Simulation summary

| compound | space group | case | functional | remark | bulk modulus [GPa] | expt. |
|---|---|---|---|---|---|---|
| Ga4Al2P3As3 | P3m1 | on the lattice of In4Al2P3As3 | DFT-PBE | - | 30 | - |
| W3VS8 | Pmm2 | - | GFN1-xTB (tight binding) | - | 55 | - |
| TiRu | Pm-3m | on the lattice of ZrRu | PET-OMAD-S (machine-learned potential) | - | 106 | - |
| Mg5HgS3Te3 | P3m1 | - | PET-MAD-S 1.6 (machine-learned potential) | - | 44 | - |
| Se | Pm-3m | - | MACE-MPA-0 (machine-learned potential) | - | 68 | Se (P3121): bulk modulus = 8.3 GPa (298 K) |
| Zn2NCl | P3m1 | - | PBE+D3(BJ) | - | 50 | - |
| wurtzite CdTe | P6_3mc | - | DFT-r2SCAN | - | 41 | CdTe (4-coordinated): bulk modulus = 42 GPa |
| MgHf2O5 | Cmcm | - | SevenNet-l3i5 (machine-learned potential) | - | 149 | - |
| CaCuFe4O8 | R3m | - | PET-OMat-S (machine-learned potential) | - | 134 | - |
| Y6ZnGaC2 | Fm-3m | - | DFT-PBEsol | doubtful: differences from other cells or methods may come from unequal k-meshes, smearings or other settings | 79 | - |
| CdSc2SnO6 | P-6m2 | - | DFT (LDA) | - | 150 | - |
| alpha-AlF3 | R-3c | on the lattice of GaF3 | DFT-r2SCAN | - | 29 | unstrained AlF3 (R-3c): bulk modulus = 53.06 GPa (powder, 295 K, diamond-anvil X-ray diffraction) |
| GaN | P-6m2 | - | rev-vdW-DF2 | - | 86 | GaN (wurtzite, P63mc): bulk modulus = 187 GPa (high-pressure X-ray diffraction) |
| ScSi3 | Pm-3m | - | DFT-PBE | - | 94 | - |
| Ca2In2O5 | I4/mmm | - | DFT-PBEsol | doubtful: the k-mesh, or the interpolation on it, may be too coarse | 76 | - |
| InGa4AlSb6 | P3m1 | - | SevenNet-l3i5 (machine-learned potential) | - | 33 | - |
| 6H-CdI2 | P3m1 | - | DFT (LDA) | - | 22 | CdI2 (CdI2 type, P-3m1): bulk modulus = 18.04 GPa (298 K, isothermal, Hill average of single-crystal elastic constants, Brillouin scattering) |
| face-centered cubic Au | - | - | EAM (force field) | - | 167 | bulk modulus = 180 GPa (fcc) |
| CdSnP2 chalcopyrite | - | - | DFT (LDA) | - | 68 | - |
| cubic perovskite SrNbO3 | - | on the lattice of BaNbO3 | SevenNet-l3i5 (machine-learned potential) | - | 147 | - |
| Pd4Ni3 | R-3m | - | MEAM (force field) | - | 189 | - |
| ferrite (Fe) | - | - | PET-OMat-S (machine-learned potential) | - | 123 | bulk modulus = 170 GPa (α) |
| In7P4As3 | R3m | - | PET-OMat-S (machine-learned potential) | - | 53 | - |
| hexagonal Y2O3 | P-3m1 | - | DFT-PBEsol | - | 151 | Y2O3 (Ia-3): bulk modulus = 146 GPa (powder, equation of state) |
| GaBP2 | R3m | on the lattice of AlBP2 | DFT-PBEsol | - | 104 | - |
| YGa3 | Pm-3m | - | DFT-r2SCAN | - | 73 | - |
| rock-salt CrN | Fm-3m | - | DFT-PBEsol | not the ground state | 211 | bulk modulus = 257 GPa (powder, 300 K, synchrotron X-ray diffraction in a large-volume press) |
| CoAgAl2 | P4/mmm | - | PET-OMat-S (machine-learned potential) | - | 100 | - |
| BaMgTi2O6 | Pmm2 | - | DFT-PBE | - | 28 | - |
| PdS | P6_3mc | - | DFT-PBE | - | 82 | - |
| V6CuNi | Pm-3 | - | optB88-vdW | - | 197 | - |
| wurtzite GaAs | P6_3mc | - | DFT-PBE | - | 61 | GaAs (phase not stated): bulk modulus = 75.5 GPa (298 K, cubic, from single-crystal elastic constants) |